compound  space group  method  remark  result  experimental value
Cd4CaS5  P3m1  HSE06  -  calculated minimum vertical gap between the valence and conduction bands 2.30 eV; calculated band-gap energy (incl. SOC) 2.28 eV  -
MnYRbTe3  Cmcm  HSE06  -  calculated minimum vertical gap between the valence and conduction bands 2.32 eV  -
BaAg4Te3  P4/mmm  HSE06  -  calculated minimum vertical gap between the valence and conduction bands 1.05 eV  -
HgAg2SiTe3Se  P1  HSE06  -  calculated minimum vertical gap between the valence and conduction bands 1.20 eV  -
InS  I4/mmm  HSE06  -  calculated minimum vertical gap between the valence and conduction bands 1.67 eV; calculated band-gap energy (incl. SOC) 0.64 eV  InS (orthorhombic, Pnnm): smallest direct gap = 2.58 eV (single crystal, 10 K, optical absorption); InS (β, orthorhombic, Pnnm): band gap = 2.07 eV (indirect)
AlInAg2Se4  I-4  HSE06  -  calculated minimum vertical gap between the valence and conduction bands 1.58 eV; calculated band-gap energy (incl. SOC) 1.52 eV  -
CaCN2  R-3m  HSE06  -  calculated minimum vertical gap between the valence and conduction bands 5.67 eV  -
pyrochlore Y2Ge2O7  Fd-3m  HSE06  -  calculated minimum vertical gap between the valence and conduction bands 5.25 eV; calculated band-gap energy (incl. SOC) 5.14 eV  -
Mn2Ga2S5  P-3m1  r²SCAN+U+rVV10  -  calculated minimum vertical gap between the valence and conduction bands 1.02 eV  smallest direct gap = 1.92 eV (powder, diffuse reflectance)
RhGeTe  Pbca  r²SCAN+rVV10  -  calculated minimum vertical gap between the valence and conduction bands 0.47 eV; calculated band-gap energy (incl. SOC) 0.35 eV  -
InZnAsSe  R3m  HSE06  -  calculated minimum vertical gap between the valence and conduction bands 1.03 eV  -
ScSbS3  R3m  HSE06  -  calculated minimum vertical gap between the valence and conduction bands 1.64 eV  -
Sr2YTaO6  P21/c  HSE06  -  calculated minimum vertical gap between the valence and conduction bands 5.53 eV; calculated band-gap energy (incl. SOC) 5.46 eV  optical gap = 4.7 eV (at room temperature, from the onset of optical absorption), band gap = 4.7 eV (powder, diffuse reflectance)
SnPbS2  Pmc21  HSE06  -  calculated minimum vertical gap between the valence and conduction bands 1.47 eV; calculated band-gap energy (incl. SOC) 0.83 eV  SnPbS2 (Pnma): optical gap = 1.05 eV
chalcopyrite GaLiTe2  I-42d  HSE06  -  calculated minimum vertical gap between the valence and conduction bands 2.64 eV  band gap = 2.31 eV (chalcopyrite)
AgCd2GaTe4  I-42m  HSE06  -  calculated minimum vertical gap between the valence and conduction bands 1.39 eV  -
SnDy2S5  Pbam  HSE06  4f levels left out  calculated minimum vertical gap between the valence and conduction bands 1.02 eV; calculated band-gap energy (incl. SOC) 0.97 eV  -
chalcopyrite AlAgS2  -  r2SCAN  -  calculated minimum vertical gap between the valence and conduction bands 2.53 eV  band gap = 3.13 eV (single crystal, room-temperature gap)
Ta2ZnSr3O9  P-3m1  HSE06  -  calculated minimum vertical gap between the valence and conduction bands 5.25 eV; mass per unit volume 7.13 g/cc; E_compound − E_competing phases -1 meV/atom  -
BaSrYWO6  P-1  HSE06  -  calculated minimum vertical gap between the valence and conduction bands 0.93 eV  -
NaYS4  P4/nbm  HSE06  -  calculated minimum vertical gap between the valence and conduction bands 2.62 eV; calculated band-gap energy (incl. SOC) 1.92 eV  -
CdAg2SiSe3S  Cm  HSE06  -  calculated minimum vertical gap between the valence and conduction bands 1.65 eV  -
Zn2CdMg2Se5  C2  HSE06  -  calculated minimum vertical gap between the valence and conduction bands 2.71 eV; calculated band-gap energy (incl. SOC) 2.57 eV  -
HgAg2I2  C2/m  HSE06  -  calculated minimum vertical gap between the valence and conduction bands 1.49 eV  -